First-principles data

HfSn4S10 (No. 12), nanosheet, 2 layers / PBE+D3(BJ) (remark: doubtful: the k-mesh, or the interpolation on it, may be too coarse) / computed VBM–CBM gap 1.10 eV
GeSi5N8 (No. 6), point defect V_Si^× (site 2 of 5), 28-atom cell / PBE / mean radial displacement of the defect's first coordination shell (positive outward) 0.085 Å / max. displacement of host atoms 0.158 Å
Mg4S2SeTe(11-20) slab (No. 156), 6.3 Å film / HSE06 / ionisation energy 6.28 eV
SiC (P63/mmc), (10-10) surface, 12.4 Å film / SCAN / density of states within about 0.2 eV of the Fermi energy 0.340 states/eV per atom
corundum-type In2O3(0001) slab, 9.7 Å film / PBEsol / electron affinity 5.17 eV; vs experiment: In2O3 (Ia-3): electron affinity = 4.5 eV
alpha′-Ag3In(111) slab, 9.8 Å film / r²SCAN+D4 / density of states within about 0.2 eV of the Fermi energy 0.413 states/eV per atom
alpha-Ta2C, point defect V_Ta^×, 27-atom cell, C-rich / PBEsol / E_f 4.43 eV
wurtzite MgTe (P63mc), (10-10) surface, 15.8 Å film / PBEsol+D3 (remark: doubtful: it includes the strain energy of another functional's geometry) / surface energy γ 0.44 J m-2
SnPbO2, nanosheet / r²SCAN+rVV10 (remark: doubtful: it includes the strain energy of another functional's geometry) / E_form -1.35 eV/atom
W5Mo (No. 65) / PBE / volume per atom 16.1 Å^3/atom
Ga2SeS, sheet / PBE+D3 / ionisation energy 6.02 eV
beta′-MoO3 (No. 14) / PBEsol / unit cell dimension a 7.257 Å / lattice parameter b 7.649 Å / lattice parameter c 10.68 Å; vs experiment: a = 7.425 Å (neutron powder diffraction, on the paper's own axes)
ZrB2, (11-20)-oriented slab, about 8 Å thick / PBEsol / work function Φ 4.00 eV
GaSe, point defect Si_Ga in a sheet, 1 in 18 / PBEsol / substitutional energy 1.74 eV
MgCd2ZnO4 (No. 160), point defect Mg_Cd^× (site 2 of 2), 32-atom cell / PBEsol / computed widest band gap in the vicinity of the Fermi level 0.408 eV / computed E_gap (HOMO-LUMO) 0.408 eV
InGa2Al2As5 (No. 44), point defect Sn_Ga (site 2 of 2), 1 in 6 / PET-OMat-S (machine-learned potential) / substitutional energy 0.82 eV
A7 P / LDA / volume per atom 14.9 Å^3/atom; vs experiment: P (Cmce): volume = 19.03 Å³/atom (293 K, diffraction)
Ga-I(100) slab, 4.5 Å film / PET-OMAD-S (machine-learned potential) / surface energy γ 0.64 J m-2; vs experiment: Ga (Cmce): mean surface energy = 0.77 J/m² (293 K)
ScAlO3 (R3c), (11-20) surface, 7.7 Å film / PBE / ionisation energy 6.56 eV
Pb2SeS(110) slab (No. 123), 9.2 Å film / LDA / electron affinity 4.08 eV
Sn3GeO8 (Cmmm), In substituting for Sn (site 2 of 2), 1 in 6 / PBEsol / substitutional energy 2.16 eV
Zr2NiPtGe2 (P-4m2) / PBEsol / volume per atom 17.9 Å^3/atom
In2Ga5As7 (No. 1), point defect V_In^× (site 2 of 2), 28-atom cell / PBE+D3(BJ) (remark: doubtful) / total spin magnetic moment of the cell 0.002 Bohr magnetons / largest atomic spin magnetic moment 0.000 Bohr magnetons
SnSi7 (No. 8) / GFN1-xTB (tight binding) / volume per atom 23.0 Å^3/atom